First-principles data

Q: What does MACE-MPA-0 (machine-learned potential) give for Ge2SnSiO8 (P1, No. 1)?
A: The cell volume per atom is 17.0 Å³ per atom.

Q: What does DFT (LDA) give for InGa2AlP3As (Cm, No. 8)?
A: The cell volume per atom is 21.9 Å³ per atom.

Task: estimate the DFT-PBEsol result for Cs2NaAlH6 (Fm-3m, No. 225).
Answer: cell volume per atom 15.2 Å³ per atom

Task: estimate the DFT-PBEsol result for Sb4Se2STe3 (Cm, No. 8).
Answer: cell volume per atom 28.0 Å³ per atom

Q: What does optB86b-vdW give for GeSnSi2O8 (P2/m, No. 10)?
A: The cell volume per atom is 9.4 Å³ per atom.

Task: estimate the SCC-DFTB (tight binding) result for Ag (Fm-3m).
Answer: cell volume per atom 19.3 Å³ per atom
In the lab, Ag (Fm-3m) shows a volume of 16.87 Å³/atom (diffraction).

Task: estimate the DFT-r2SCAN result for Si4C2SnGe (Pm, No. 6).
Answer: cell volume per atom 16.7 Å³ per atom

Task: estimate the DFT-PBE result for ZnIn2 (I4/mcm, No. 140).
Answer: cell volume per atom 23.3 Å³ per atom